Simulation summary

Task: estimate the PET-OMat-S (machine-learned potential) result for CePdAl3 (I4mm).
Answer: mean atomic volume 20 Å3/atom

Task: estimate the hybrid DFT (HSE06) result for Cu8In (I4/mmm).
Answer: mean atomic volume 13 Å3/atom

Task: estimate the PET-OMAD-S (machine-learned potential) result for MgRb2ClBr3 (Immm, #71).
Answer: mean atomic volume 32 Å3/atom

Q: What does EAM (force field) give for Zr6FeCo5 (Cmmm)?
A: The mean atomic volume is 16 Å3/atom.

Q: What does DFT (PBEsol) give for ordered K2SiAs1.5P0.5 (Cm, #8)?
A: The mean atomic volume is 28 Å3/atom.

Task: estimate the hybrid DFT (HSE06) result for Rh5Ge3 (Pbam, #55).
Answer: mean atomic volume 14 Å3/atom

Q: What does DFT (PBEsol) give for ZnNi4O5 (Immm, #71) (remark: not the ground state; doubtful)?
A: The mean atomic volume is 9 Å3/atom.

When SiC (24-layer polytype, R3m) is measured, the volume is 10.37 Å³/atom (diffraction).
Task: estimate the r2SCAN+rVV10 result for SiC (Amm2).
Answer: mean atomic volume 11 Å3/atom

Q: What does DFT (r2SCAN) give for TcBa3O6 (C2/m, #12)?
A: The mean atomic volume is 17 Å3/atom.

Task: estimate the BEEF-vdW result for ordered GaP0.5Sb0.5 (Pmc2_1, #26).
Answer: mean atomic volume 25 Å3/atom

Q: What does DFT (LDA) give for CrW3 (Fm-3m, #225)?
A: The mean atomic volume is 14 Å3/atom.

Task: estimate the DFT (r2SCAN) result for AuCu3Co3Sc2 (Cm, #8).
Answer: mean atomic volume 14 Å3/atom

Q: What does SevenNet-l3i5+D3(BJ) (machine-learned potential) give for Zn5MgSTe5 (Pm, #6)?
A: The mean atomic volume is 27 Å3/atom.

Task: estimate the DFT (r2SCAN) result for Sc6As5Se (C2/m, #12).
Answer: mean atomic volume 20 Å3/atom

Measurements on Rh2MoO6 (P42/mnm) find a volume of 10.68 Å³/atom (diffraction).
Q: What does PET-OMat-S (machine-learned potential) give for Rh2MoO6 (P42/mnm)?
A: The mean atomic volume is 11 Å3/atom.

Q: What does DFT (r2SCAN) give for InAuNi2 (Fm-3m, #225)?
A: The mean atomic volume is 14 Å3/atom.

Q: What does DFT (PBEsol) give for Al3Ca2 (Fdd2, #43)?
A: The mean atomic volume is 24 Å3/atom.

Q: What does hybrid DFT (HSE06) give for Tl2Pd3Se4 (Fmmm)?
A: The mean atomic volume is 25 Å3/atom.

Task: estimate the r2SCAN-L result for ZrTaW4 (P63mc).
Answer: mean atomic volume 18 Å3/atom

Task: estimate the PET-MAD-S 1.6 (machine-learned potential) result for Pd4Zr3As4 (I-42m, #121).
Answer: mean atomic volume 20 Å3/atom

Task: estimate the r2SCAN-L result for Rh3Ru (I4/mmm, #139).
Answer: mean atomic volume 14 Å3/atom

Task: estimate the PET-OMat-S (machine-learned potential) result for Al2TeSe4 (I4/m, #87).
Answer: mean atomic volume 29 Å3/atom

Task: estimate the PET-OMat-S (machine-learned potential) result for Zn4Ag (I4/mmm, #139).
Answer: mean atomic volume 16 Å3/atom

Task: estimate the DFT (r2SCAN) result for YLaPo2 (P4/mmm, #123).
Answer: mean atomic volume 34 Å3/atom